Simulation summary

At the PBEsol level, trigonal Ga₃NPAs (P3m1, no. 156) (+1.2% isotropic strain within the (112̄0) plane) shows a volume of 18 Å³/atom. According to SevenNet-l3i5 (machine-learned potential), orthorhombic RuIr₂NbO₈ (Imm2, no. 44) (+4.5% [100]/[010] shear strain) has an energy relative to the unstrained cell of 1.441 meV/atom and a shear stress of 0.958 GPa. At the PBE level, hexagonal SiGe₃ (P6̄m2, no. 187) shows a volume of 23 Å³/atom. At the r2SCAN+rVV10 level, Ta3MnS6 (P63/mcm) (remark: doubtful: it includes the strain energy of another functional's geometry) shows a formation energy of -1.2 eV/atom. According to GFN1-xTB (tight binding), hexagonal ZrMoS₄ (P6̄m2, no. 187) (remark: doubtful: it relaxed to a cell whose proportions differ from the given one's by over 8%; without LO-TO splitting) has a highest zone-center phonon of 368 cm-1. According to PBE, a 2D sheet of InSe (indium monoselenide) has a lattice constant a of 4.069 Å, a mean distance to the nearest neighbour of 2.675 Å, a height between the outermost atoms of 5.375 Å, a shortest distance from In to its first shell of neighbours of 2.675 Å and a longest distance from In to its first shell of neighbours of 2.816 Å. At the PBEsol level, monoclinic MgCd₂HgTe₄ (Cm, no. 8) shows an electron effective mass of 0.06 m_e. At the LDA level, monoclinic Ti₂PtNiSi₄ (Pm, no. 6) (+1% isotropic strain within the (001) plane) shows a lattice constant a of 5.356 Å, a lattice constant b of 3.655 Å, a lattice constant c of 5.845 Å, a density of 6.702 g/cm³, a mean distance to the nearest neighbour of 2.381 Å and a shortest distance from Ni to its first shell of neighbours of 2.265 Å. At the PBE+D3(BJ) level, monoclinic Mo₄SSe₇ (Pm, no. 6) (+1.2% uniaxial deformation along [100]) shows a volume of 20 Å³/atom. According to r2SCAN+rVV10, Ge2SbGaTe5 (P3m1) (+1.5% biaxial strain in the (0001) plane, other dimensions held) has a density of states within about 0.2 eV of the Fermi level of 0.225 states/eV per atom. Experimentally, ZnO (P63mc) has a highest zone-centre phonon of 551.7 cm⁻¹ (single crystal, 10 K, inelastic neutron scattering). At the LDA level, cubic ZnO (zinc oxide) (F4̄3m, no. 216) (remark: without LO-TO splitting) shows a highest zone-center phonon of 426 cm-1. According to revPBE, MnFe6Co (I4/mmm) has a density of states within about 0.4 eV of the Fermi level of 0.912 states/eV per atom, a spin polarisation near the Fermi level of 28.56 % and a largest spin moment on one atom of 2.330 μB. Measurements on TiGe2 (Fddd) find a volume of 15.97 Å³/atom (diffraction). According to PET-MAD-S 1.6 (machine-learned potential), TiGe2 (Immm) (remark: doubtful: it relaxed to a cell whose proportions differ from the given one's by over 8%) has a volume of 16 Å³/atom. At the optB88-vdW level, rhombohedral BiSbSeTe₂ (R3m, no. 160) shows a formation energy of -0.2 eV/atom. According to SevenNet-0 (machine-learned potential), PdCoSi (Pm) has a lowest optical phonon at the zone centre (negative if imaginary) of 77.02 cm⁻¹. According to GW (G0W0@PBE), HfSiO4 (Cmmm) has a calculated smallest direct gap of 3.819 eV. At the PBEsol level, Ta3W3N4 (P4mm) (remark: without LO-TO splitting) shows a highest zone-center phonon of 609 cm-1. At the LDA level, MgZn3O4 (Cm) (remark: doubtful: it includes the strain energy of another functional's geometry) shows a formation energy of -1.9 eV/atom. At the PBE level, orthorhombic HfTi₂O₆ (C222, no. 21) (pressure: 4 GPa) shows a lattice constant a of 5.685 Å, a lattice constant b of 10.12 Å, a lattice constant c of 6.409 Å, a density of 3.335 g/cm³, a mean distance to the nearest neighbour of 1.813 Å and a shortest distance from Ti to its first shell of neighbours of 1.797 Å. When unstrained SnS1.25Se0.75 (alloy, P-3m1) is measured, the optical gap is 1.71 eV (300 K, piezoreflectance). At the GLLB-SC level, trigonal Sn₄S₅Se₃ (P3m1, no. 156) (+1% isotropic strain within the (0001) plane) shows a calculated band gap of 1.0 eV. Measurements on unstrained Cs3Sb (cubic, Fm-3m) find a density of 4.4 g/cm³. According to PBE, cubic cesium antimonide (Fm3̄m, no. 225) (+2.4% isotropic strain within the (110) plane) has a density of 4.090 g/cm³, a mean distance to the nearest neighbour of 4.036 Å, a shortest distance from Sb to its first shell of neighbours of 4.028 Å, a longest distance from Sb to its first shell of neighbours of 4.162 Å and a strain normal to the (110) plane of -1.355 %. According to PBE+D3(BJ), tetragonal CaIn₂Si₂ (P4mm, no. 99) (+0.5% uniaxial deformation along [001]) has a density of states within about 0.2 eV of the Fermi level of 0.168 states/eV per atom, an energy relative to the unstrained cell of 0.119 meV/atom and a uniaxial stress, positive in tension of 0.267 GPa. At the PW91 level, Pb3ZrTi2O9 (P4mm) shows a hole mass (harmonic mean over directions) of 0.494 m_e. At the PBEsol level, rhombohedral InAlSe₃ (R3̄c, no. 167) shows a volume of 22 Å³/atom. According to HSE06, orthorhombic Zn₅Se₄Te (Imm2, no. 44) has a calculated band gap of 2.0 eV. According to PBEsol, hexagonal Zr₅Ge₃ (P6₃/mcm, no. 193) (+3% uniaxial deformation along [0001], cell otherwise fixed) has a mean distance to the nearest neighbour of 2.771 Å, a shortest distance from Ge to its first shell of neighbours of 2.741 Å and a longest distance from Ge to its first shell of neighbours of 3.370 Å. At the r²SCAN level, ZnSn5Se6 (Cmm2) shows a volume of 28 Å³/atom. According to PET-OMat-S (machine-learned potential), NiAl2 (C2/m) (-1.5% biaxial strain in the (001) plane) has an energy relative to the unstrained cell of 3.570 meV/atom and a mean in-plane stress, positive in tension of -2.908 GPa. At the revPBE+D3 level, Cd3ZnTe2Se2 (Cmm2) (+1.5% uniaxial strain along [010]) shows a hole mass (harmonic mean over directions) of 0.192 m_e. At the GFN1-xTB (tight binding) level, hexagonal Al₃PAs₂ (P6₃mc, no. 186) shows a shear modulus (Hill average) of 31.05 GPa, a Young's modulus (Hill average) of 80.89 GPa, an elastic constant C11 of 113.9 GPa, an elastic constant C12 of 52.95 GPa, an elastic constant C13 of 36.19 GPa and an elastic constant C33 of 137.0 GPa. At the r2SCAN+D3(BJ) level, orthorhombic CdZnSeTe (Pmm2, no. 25) (remark: doubtful: it includes the strain energy of another functional's geometry) shows a formation energy of -0.4 eV/atom. When unstrained TiC (Fm-3m) is measured, the volume is 10.13 Å³/atom (diffraction). At the GFN1-xTB (tight binding) level, B1 titanium carbide (+0.75% isotropic strain within the (001) plane) shows a volume of 10 Å³/atom.